DFT results

Q: What does DFT (r2SCAN) give for orthorhombic W$_2$IrB$_6$ (#63)?
A: The bulk modulus B$_0$ is 322 GPa.

Task: estimate the DFT (r2SCAN) result for MgHfSb2O8 (Immm).
Answer: bulk modulus B$_0$ 188 GPa

Task: estimate the r²SCAN+rVV10 result for rhombohedral YOF (R-3m).
Answer: magnetic moment per atom 0.0 μB per atom

Task: estimate the hybrid DFT (HSE06) result for tetragonal scheelite BiVO$_4$ (#88).
Answer: theoretical E$_{gap}$ 3.3 eV

Task: estimate the DFT (r2SCAN) result for trigonal GaGeP (01$\bar{1}$3) (#156) (remark: may be polar).
Answer: surface energy per unit area 1.1 J m⁻²

Q: What does r²SCAN+rVV10 give for orthorhombic CsRbCd$_2$MnTe$_4$ (#46)?
A: The E$_{form}$ is -0.9 eV/atom.

Task: estimate the r²SCANh result for LiGaTi2O6 (R3).
Answer: theoretical direct band gap 4.78 eV, theoretical SOC-corrected band gap 4.74 eV, density ρ 4.55 g/cm^3 and energy above the convex hull of competing phases 30 meV per atom

Task: estimate the DFT (r2SCAN) result for Mg13GeO12 (P4/nmm).
Answer: reflectance contrast between polarisations at 555 nm 19 points

Task: estimate the DFT-PBEsol result for trigonal LiMg$_6$B$_2$ (#156).
Answer: E$_{form}$ 0.0 eV/atom

Q: What does DFT (r2SCAN) give for monoclinic SnGeTe$_2$ (#8)?
A: The V/N is 31 Å3/atom.

Q: What does DFT (r2SCAN) give for hexagonal CoReN$_2$ (#194)?
A: The V/N is 10 Å3/atom.

Task: estimate the r²SCAN+rVV10 result for AgBi8Cu7O8Se2S6 (Pm).
Answer: bulk modulus B$_0$ 85 GPa

Task: estimate the hybrid DFT (HSE06) result for triclinic Cr$_2$SiO$_5$ (#2) (temperature: 600) (remark: without scattering by spins).
Answer: lattice thermal conductivity along the most conductive direction at 600 K from the Boltzmann transport equation with HSE06 16.19 W m-1 K-1, κ$_L$,avg (600 K, isotopically pure, BTE, HSE06) 14.25 W m-1 K-1, lattice thermal conductivity κ$_a$ at 600 K (Boltzmann transport, HSE06 hybrid functional) 13.04 W m-1 K-1, bb component of the lattice thermal conductivity tensor at 600 K (BTE with HSE06 force constants) 14.37 W m-1 K-1 and lattice thermal conductivity along the c axis at 600 K (BTE, HSE06) 15.26 W m-1 K-1

Q: What does r²SCAN+rVV10 give for orthorhombic Ag$_3$SnGe$_3$SiP$_6$ (011) (#42) (remark: may be polar)?
A: The surface energy per unit area is 1.0 J m⁻².

Q: What does DFT (r2SCAN) give for tetragonal IrZnGa$_2$ (100) (#136)?
A: The surface energy per unit area is 1.3 J m⁻².

Task: estimate the r²SCAN+U result for monoclinic Mn$_5$Ti$_3$Ge$_2$O$_{20}$ (#10) (remark: the magnetic order is undecided).
Answer: magnetic moment per atom 0.1 μB per atom

Q: What does DFT (r2SCAN) give for orthorhombic CdGeP$_2$ (#33)?
A: The V/N is 23 Å3/atom.
In the lab, CdGeP2 (I-42d) shows a volume of 22.15 Å³/atom (diffraction).

Q: What does Meep, on r²SCAN give for hexagonal TaWAs$_2$ (#187)?
A: The image contrast of the mask's dense lines is 94.2 % and the mask-induced best-focus difference between two pitches is 4.7 nm.

Q: What does DFT-PBEsol give for tetragonal Rb$_5$O (#127)?
A: The electrical resistivity of a square nanowire 8 nm wide at 300 K is 30.6 micro-ohm cm.

Q: What does G0W0 with spin-orbit coupling give for rhombohedral Cd$_6$InSb$_4$I$_3$ (#146)?
A: The theoretical E$_{gap}$ is 1.1 eV.

Task: estimate the DFT (r2SCAN) result for Ba3La4O9 (R3).
Answer: shear modulus G 31 GPa and tensile modulus 84 GPa

Q: What does DFT (r2SCAN) give for ThVN3 (C2/c)?
A: The bulk modulus B$_0$ is 136 GPa.

Task: estimate the Slack's formula on r²SCAN's elastic constants result for triclinic Mg$_2$Ti$_2$KrF$_{14}$ (#2).
Answer: lattice thermal conductivity estimated with the Slack equation at 300 K 1.7 W m-1 K-1

Task: estimate the r²SCANh result for monoclinic Na$_2$LiAgAu$_2$Se$_3$ (#12).
Answer: E$_{form}$ -0.7 eV/atom